Calculated properties

titanium (Im-3m, cubic), at 6 GPa
functional: GGA-PBEsol
V/N: 16 Å^3/atom
experiment: Ti (Im-3m) at ambient pressure: volume 17.68 Å³/atom (298 K, diffraction)

gallium niobate (C2/m, monoclinic), +0.75% (010) biaxial strain
functional: GGA-PBEsol
V/N: 13 Å^3/atom
experiment: unstrained GaNbO4 (C2): volume 12.59 Å³/atom (diffraction)

rock salt yttrium monoselenide
functional: optB88-vdW
V/N: 24 Å^3/atom
experiment: volume 23.76 Å³/atom (diffraction)

TaV2N3 (Cm)
functional: MACE-MPA-0 (machine-learned potential)
V/N: 10 Å^3/atom

ScGaN2 (R-3m)
functional: rev-vdW-DF2
V/N: 11 Å^3/atom

GeScSbTe4 (R3m, rhombohedral), -0.8% (0001) biaxial strain
functional: rev-vdW-DF2
V/N: 30 Å^3/atom

La7Co3 (P63mc)
functional: MACE-MPA-0 (machine-learned potential)
V/N: 28 Å^3/atom

Hf2ZrTiN4 (P2/m, monoclinic), -1.5% (001) biaxial strain
functional: PET-OMat-S (machine-learned potential)
V/N: 11 Å^3/atom

Mn2FePtNi4 (Pmm2), -1.5% biaxial strain in the (010) plane
functional: GGA-PBEsol
V/N: 11 Å^3/atom

orthorhombic tridymite (silica) (C222_1, orthorhombic), uniaxial strain ε = -0.5% along [100]
functional: MACE-MPA-0 (machine-learned potential)
V/N: 16 Å^3/atom
experiment: unstrained SiO2 (C2221): volume 15.08 Å³/atom (diffraction)

t-zirconia, -2% (001) biaxial strain
functional: GGA-PBE
V/N: 11 Å^3/atom
experiment: unstrained ZrO2 (P42/nmc): volume 11.16 Å³/atom (diffraction)

GaAlAs2 (P3m1, trigonal)
functional: RPBE
V/N: 24 Å^3/atom